Simulation summary

Gd4C2I5 (space group Immm), (011) surface by r2SCAN => γ_surf 0.14 J/m²
CaTm₂O₄ (space group Cmcm, no. 63) by the study of doping limits (r2SCAN, against HSE06's band edges) => upper limit of the Fermi level under n-type doping, measured down from the CBM -0.02 eV, p-type doping limit relative to the valence band maximum 1.54 eV
Sc₂GeO₅ (space group C2/c, no. 15) by HSE06 => calculated direct band gap 6.16 eV
SrGeO₃ (space group P2₁/c, no. 14) by r2SCAN+rVV10 => mean atomic volume 14.6 Å3/atom; vs experiment: SrGeO3 (C2/c): volume 15.91 Å³/atom (293 K, diffraction)
Li₂HfO₃ (space group Cmmm, no. 65) by r2SCAN => ε_STH − ε_VBM 2.01 eV, E_ST(h⁺) 0.62 eV, depth of the self-trapped hole level on O 2.01 eV
Cu2Al2TeSe3 (space group C2), (20-1) surface by r2SCAN => γ_surf 0.43 J/m²
AcHgBi2 (space group P4/nmm) by PBEsol => total magnetic moment per atom 0.00 μB/atom
Ba₁₆Sn₇GeO₃₂ (space group C2/m, no. 12) by r2SCANh => calculated E_gap 4.27 eV
SrZnSnSe₄ (210) (space group Fdd2, no. 43) by r2SCAN+rVV10 => γ_surf 0.51 J/m²
AuIn₃ (120) (space group P4₂/n, no. 86) by r2SCAN => γ_surf 0.46 J/m²
Pd₁₆N (space group Im-3m, no. 229) by r2SCAN (remark: the magnetic order is undecided) => max. atomic moment 0.26 μB, magnetization 0.13 T, magnitude of the spin polarisation of the Fermi-level density of states 44 %, E(lowest non-FM order) − E(FM) 2.7 meV per magnetic atom
Ca₂SiSe₄ (space group Pnma, no. 62), neutral vacant Se site by r2SCAN => total magnetic moment change ΔM upon vacancy formation 0.00 μB
Li₂CdSnS₄ (space group Pmn2₁, no. 31) by r2SCAN+rVV10 => bulk modulus K 42 GPa
chalcopyrite BeSiAs₂ by G₀W₀@r2SCAN (with r2SCAN's spin-orbit coupling added) => smallest direct bandgap in single-shot GW (G₀W₀) with spin–orbit effects 1.87 eV, lowest direct bandgap relative to the fundamental bandgap (one-shot GW with spin-orbit interaction) 0.04 eV
Hf₃AuN (010) (space group Cmcm, no. 63) by r2SCAN => electron work function 4.72 eV
Mg₂SnO₄ (space group Imma, no. 74) by r2SCAN+rVV10 => crystal density 4.85 g/cm^3, decomposition energy (negative if stable) 81 meV atom⁻¹, cohesion energy 5.13 eV per atom; vs experiment: Mg2SnO4 (Fd-3m): density 4.74 g/cm³